Computed values

L10 CoPt (AFM, alternating (001) planes) was studied in r²SCAN, where its DOS near E_F (about ±0.4 eV) equals 0.842 states/eV per atom and its max. atomic spin moment m_s equals 2.175 μB. Experimentally, CoPt (P4/mmm) has an ordered moment of 1.7 μB (for Co, on a powder).
AlN was studied in GGA-PBE, where its total-energy difference E − E_P63/mmc equals -115.3 meV per atom.
Within GGA-PBE, a two-dimensional structure of SnSe is found to have a calculated VBM–CBM gap of 0.79 eV.
Within MACE-MPA-0 (machine-learned potential), orthorhombic In2NiAg2Cu7 in Pmm2 is found to have a compression modulus of 107 GPa.
Within revPBE, ScGaN2O8 in P-4 is found to have a volume of 13.3 Å³/atom.
Within r²SCAN, Au2In in P63/mmc (at 15 GPa) is found to have a DOS near E_F (about ±0.2 eV) of 0.201 states/eV per atom.
Within GGA-PBE, orthorhombic W2MoO9 in Cmmm (biaxially strained by +0.75% in the (001) plane) is found to have an a-axis length of 7.515 Å, a lattice constant b of 12.99 Å, a lattice constant c of 3.826 Å, a calculated density of 5.404 g/cm³, a mean NN distance of 1.920 Å and a minimum first-shell distance around Mo of 1.913 Å.
tetragonal LaNi9In2 in P4/mbm was studied in GGA-PBE, where its max. atomic spin moment m_s equals 0.230 μB.